elpasolite Cs2NaYBr6 was studied in r²SCAN, where its ρ equals 3.914 g cm⁻³, its average nearest-neighbor distance equals 3.036 Å, its lattice parameter a equals 11.33 Å and its Br-site bond length averaged over the 2 nearest neighbours equals 2.833 Å. Measurements on Cs2NaYBr6 (Fm-3m) find a = 11.305 Å (diffraction). Measurements on Cs2NaYBr6 (Fm-3m) find a density of 3.9 g/cm³ (Ce-doped).

3C-SiC [F-43m] (-3% uniaxial strain along [001]) was studied in GGA-PBEsol, where its ρ equals 3.247 g cm⁻³, its average nearest-neighbor distance equals 1.882 Å, its minimum first-shell coordination distance d_min of C equals 1.882 Å, its longest C–neighbour distance in the first coordination sphere equals 1.882 Å and its average lateral strain equals 0.847 %. In experiments on unstrained SiC (β (3C), F-43m), the density is 3.21 g/cm³ (293 K).

TiAlRu2 [P4/mmm] was studied in r²SCAN, where its ρ equals 8.303 g cm⁻³, its average nearest-neighbor distance equals 2.615 Å, its lattice parameter a equals 3.033 Å, its c-axis lattice parameter equals 6.021 Å and its Al-site bond length averaged over the 8 nearest neighbours equals 2.610 Å.

In [R-3m] was studied in r²SCAN, where its ρ equals 5.829 g cm⁻³, its average nearest-neighbor distance equals 2.899 Å, its lattice parameter a equals 8.009 Å, its c-axis lattice parameter equals 21.20 Å and its avg. 1NN shell distance (In site) equals 3.020 Å. Measurements on In (tetragonal, I4/mmm) find a density of 7.29 g/cm³ (calculated from X-ray cell).

rocksalt LuN was studied in GGA-PBEsol, where its ρ equals 12.01 g cm⁻³, its average nearest-neighbor distance equals 2.355 Å, its lattice parameter a equals 4.710 Å and its Lu-site bond length averaged over the 6 nearest neighbours equals 2.355 Å. In experiments on it, the density is 11.59 g/cm³ (cubic, theoretical) and a = 4.74 Å (B1).

Within GGA-PBEsol, KLiSe [P4/nmm] is found to have a ρ of 2.907 g cm⁻³, an average nearest-neighbor distance of 2.851 Å, a lattice parameter a of 4.458 Å, a c-axis lattice parameter of 7.186 Å and a Se-site bond length averaged over the 4 nearest neighbours of 2.625 Å. In the lab, it shows a = 4.517, c = 7.241 Å (diffraction).

Within GGA-PBEsol, SrCu2Se2 [I4/mmm] is found to have a ρ of 6.361 g cm⁻³, an average nearest-neighbor distance of 2.630 Å, a lattice parameter a of 3.879 Å, a c-axis lattice parameter of 12.93 Å and a Sr-site bond length averaged over the 8 nearest neighbours of 3.218 Å.

Within GGA-PBEsol, Cd3ZnS4 [P-4m2] is found to have a ρ of 4.727 g cm⁻³, an average nearest-neighbor distance of 2.455 Å, a lattice parameter a of 4.022 Å, a c-axis lattice parameter of 11.53 Å and a Zn-site bond length averaged over the 4 nearest neighbours of 2.356 Å.

In2AlNP2 [Imm2] was studied in GGA-PBEsol, where its ρ equals 4.706 g cm⁻³, its average nearest-neighbor distance equals 2.272 Å, its lattice parameter a equals 3.753 Å, its unit-cell parameter b equals 3.935 Å, its c-axis lattice parameter equals 15.89 Å and its In-site bond length averaged over the 4 nearest neighbours equals 2.431 Å.

TaMo3 [Cmmm] was studied in GGA-PBEsol, where its ρ equals 12.27 g cm⁻³, its average nearest-neighbor distance equals 2.703 Å, its lattice parameter a equals 3.164 Å, its unit-cell parameter b equals 4.508 Å, its c-axis lattice parameter equals 8.897 Å and its Mo-site bond length averaged over the 8 nearest neighbours equals 2.735 Å.

Within GGA-PBEsol, CaCu5 [P6/mmm] is found to have a ρ of 6.836 g cm⁻³, an average nearest-neighbor distance of 2.535 Å, a lattice parameter a of 5.021 Å, a c-axis lattice parameter of 3.981 Å and a Ca-site bond length averaged over the 18 nearest neighbours of 3.102 Å. Measurements on it find a = 5.082, c = 4.078 Å (CaCu5 type).

Within GGA-PBEsol, AlSb [F-43m] (+1% biaxial strain in the (001) plane) is found to have a ρ of 4.195 g cm⁻³, an average nearest-neighbor distance of 2.674 Å, a minimum first-shell coordination distance d_min of Al of 2.674 Å, a longest Al–neighbour distance in the first coordination sphere of 2.674 Å and an εzz (z normal to the (001) plane) of -1.010 %. When unstrained AlSb (cubic, F-43m) is measured, the density is 4.26 g/cm³ (298 K).

Within GGA-PBEsol, RuRh [P-3m1] is found to have a ρ of 12.61 g cm⁻³, an average nearest-neighbor distance of 2.612 Å, a lattice parameter a of 2.692 Å, a c-axis lattice parameter of 8.558 Å and a Rh-site bond length averaged over the 12 nearest neighbours of 2.685 Å.

K2HgO2 [I4/mmm] was studied in GGA-PBEsol, where its ρ equals 4.885 g cm⁻³, its average nearest-neighbor distance equals 2.239 Å, its lattice parameter a equals 3.892 Å, its c-axis lattice parameter equals 13.95 Å and its K-site bond length averaged over the 5 nearest neighbours equals 2.749 Å. When it is measured, a = 3.928, c = 13.88 Å (diffraction).

rock-salt TiN [Fm-3m] (+1% biaxial strain in the (110) plane) was studied in GGA-PBEsol, where its ρ equals 5.456 g cm⁻³, its average nearest-neighbor distance equals 2.106 Å, its minimum first-shell coordination distance d_min of Ti equals 2.106 Å, its longest Ti–neighbour distance in the first coordination sphere equals 2.123 Å and its εzz (z normal to the (110) plane) equals -0.607 %. Experiment gives unstrained TiN (Fm-3m) a density of 5.43 g/cm³ (theoretical density).

zinc-blende ZnSe [F-43m] (-2% uniaxial strain along [001]) was studied in GGA-PBEsol, where its ρ equals 5.377 g cm⁻³, its average nearest-neighbor distance equals 2.438 Å, its minimum first-shell coordination distance d_min of Zn equals 2.438 Å, its longest Zn–neighbour distance in the first coordination sphere equals 2.438 Å and its average lateral strain equals 0.762 %. As measured, unstrained ZnSe (cubic, F-43m) has a density of 5.264 g/cm³ (single crystal, 300 K).

Within GGA-PBEsol, Na2ClF [P4/mmm] is found to have a ρ of 2.323 g cm⁻³, an average nearest-neighbor distance of 2.607 Å, a mean nearest-neighbour (NN) distance of chlorine for a coordination number of 6 of 2.618 Å and a mean nearest-neighbour (NN) distance of fluorine for a coordination number of 6 of 2.618 Å.

Within GGA-PBEsol, A-type Y2O3 [P-3m1] is found to have a ρ of 5.660 g cm⁻³, an average nearest-neighbor distance of 2.257 Å, a lattice parameter a of 3.637 Å, a c-axis lattice parameter of 5.783 Å and an Y-site bond length averaged over the 7 nearest neighbours of 2.356 Å. When Y2O3 (bcc, Ia-3) is measured, the density is 5.03 g/cm³.

LiF [Fm-3m] (+1% uniaxial strain along [001]) was studied in GGA-PBEsol, where its ρ equals 2.673 g cm⁻³, its average nearest-neighbor distance equals 1.996 Å, its minimum first-shell coordination distance d_min of F equals 1.996 Å, its longest F–neighbour distance in the first coordination sphere equals 2.022 Å and its average lateral strain equals -0.249 %. Measurements on unstrained LiF (Fm-3m) find a density of 2.64 g/cm³ (single crystal, 295.4 K).

Within r²SCAN, Ag2AuGe [F-43m] is found to have a ρ of 11.42 g cm⁻³, an average nearest-neighbor distance of 2.840 Å, a lattice parameter a of 6.559 Å and an Ag-site bond length averaged over the 8 nearest neighbours of 2.840 Å.

galena (PbS) [Fm-3m] (+3% biaxial strain in the (001) plane) was studied in r²SCAN, where its ρ equals 7.077 g cm⁻³, its average nearest-neighbor distance equals 2.965 Å, its minimum first-shell coordination distance d_min of Pb equals 2.965 Å, its longest Pb–neighbour distance in the first coordination sphere equals 3.077 Å and its εzz (z normal to the (001) plane) equals -0.751 %. In experiments on unstrained PbS (Fm-3m), the density is 7.597 g/cm³.

Within r²SCAN, WVC2 [R3m] is found to have a ρ of 8.909 g cm⁻³, an average nearest-neighbor distance of 1.970 Å, a lattice parameter a of 3.237 Å, a c-axis lattice parameter of 15.95 Å and a V-site bond length averaged over the 4 nearest neighbours of 1.959 Å.

Within GGA-PBEsol, Al4N3As [R3m] is found to have a ρ of 3.592 g cm⁻³, an average nearest-neighbor distance of 1.960 Å, a lattice parameter a of 3.048 Å, a c-axis lattice parameter of 38.77 Å and a N-site bond length averaged over the 4 nearest neighbours of 1.880 Å.

TaIr2Al [P4/mmm] was studied in GGA-PBEsol, where its ρ equals 16.98 g cm⁻³, its average nearest-neighbor distance equals 2.636 Å, its lattice parameter a equals 2.882 Å, its c-axis lattice parameter equals 6.974 Å and its Ir-site bond length averaged over the 14 nearest neighbours equals 2.856 Å.

SrPbTe2 [P4/mmm] was studied in GGA-PBEsol, where its ρ equals 6.532 g cm⁻³, its average nearest-neighbor distance equals 3.265 Å, its mean nearest-neighbour (NN) distance of strontium for a coordination number of 6 equals 3.270 Å and its mean nearest-neighbour (NN) distance of lead for a coordination number of 6 equals 3.270 Å.

LaSc3As4 [Pm-3m] was studied in GGA-PBEsol, where its ρ equals 5.329 g cm⁻³, its average nearest-neighbor distance equals 2.816 Å, its lattice parameter a equals 5.633 Å, its mean nearest-neighbour (NN) distance of scandium for a coordination number of 6 equals 2.816 Å and its mean nearest-neighbour (NN) distance of lanthanum for a coordination number of 6 equals 2.816 Å.

Within GGA-PBEsol, Ag is found to have a ρ of 10.73 g cm⁻³, an average nearest-neighbor distance of 2.868 Å, a lattice parameter a of 4.056 Å and an Ag-site bond length averaged over the 12 nearest neighbours of 2.868 Å. Measurements on it find a density of 10.5 g/cm³ (pure) and a = 4.09 Å (fcc, in calcined multiphase oxide composite powder, XRD Rietveld refinement).

Within GGA-PBEsol, V2TaNbC4 [P4/mmm] is found to have a ρ of 8.790 g cm⁻³, an average nearest-neighbor distance of 2.142 Å, a lattice parameter a of 3.052 Å, a c-axis lattice parameter of 8.594 Å and a V-site bond length averaged over the 6 nearest neighbours of 2.155 Å.

TiRu3Ta2 [P-3m1] was studied in GGA-PBEsol, where its ρ equals 13.11 g cm⁻³, its average nearest-neighbor distance equals 2.673 Å, its lattice parameter a equals 4.398 Å, its c-axis lattice parameter equals 5.391 Å and its Ta-site bond length averaged over the 8 nearest neighbours equals 2.696 Å.

CsRb3I4 [Pm-3m] was studied in GGA-PBEsol, where its ρ equals 3.671 g cm⁻³, its average nearest-neighbor distance equals 3.701 Å, its lattice parameter a equals 7.403 Å, its mean nearest-neighbour (NN) distance of rubidium for a coordination number of 6 equals 3.701 Å and its mean nearest-neighbour (NN) distance of cesium for a coordination number of 6 equals 3.701 Å.

L12 ZrAl3 was studied in GGA-PBEsol, where its ρ equals 4.232 g cm⁻³, its average nearest-neighbor distance equals 2.880 Å, its lattice parameter a equals 4.073 Å and its Al-site bond length averaged over the 12 nearest neighbours equals 2.880 Å. In the lab, ZrAl3 (Pm-3m) shows a = 4.05 Å (L12 (Cu3Au type), metastable phase). In the lab, ZrAl3 (tetragonal, I4/mmm) shows a density of 4.1 g/cm³.

hexagonal close-packed Zn was studied in GGA-PBEsol, where its ρ equals 7.562 g cm⁻³, its average nearest-neighbor distance equals 2.582 Å, its lattice parameter a equals 2.582 Å, its c-axis lattice parameter equals 4.974 Å and its Zn-site bond length averaged over the 12 nearest neighbours equals 2.741 Å. Experiment gives Zn (P63/mmc) a density of 7.134 g/cm³ (near STP) and a = 2.665, c = 4.947 Å (hcp, 298 K).